Simulation summary

| crystal | symmetry | theory | cell volume per atom [Å^3/atom] | expt. |
|---|---|---|---|---|
| Ca₃VO₄ | Pm-3m | r2SCAN+U | 12.8 | - |
| ordered RhIn₀.₈Al₀.₂ | Cmmm | r2SCAN+rVV10 | 15.7 | - |
| CsAl₂Ti₂F₁₅ | C2 | DFT (r2SCAN) | 13.7 | - |
| Ga₂₇As₂₅N₂ | P1 | DFT (r2SCAN) | 21.7 | - |
| Na₃BaMo₄O₁₂ | Im-3 | DFT (r2SCAN) | 11.9 | - |
| Ba₄Zn₂O | P4/mmm | DFT (r2SCAN) | 31.8 | - |
| MgZnBeF6 | Pna21 | hybrid DFT (HSE06) | 11.1 | - |
| La₃ScO₆ | R-3 | hybrid DFT (HSE06) | 16.4 | - |
| Ba₇LaMnNb₁₅O₄₈ | P1 | DFT (r2SCAN) | 13.8 | - |
| SrAs₃ | C2/m | r2SCAN+rVV10 | 25.0 | - |
| La₃CuO₆ | P2/m | r2SCAN+U | 14.9 | - |
| AlF₃ | P-1 | DFT (r2SCAN) | 10.9 | AlF3 (R-3c): volume 10.90 Å³/atom (diffraction) |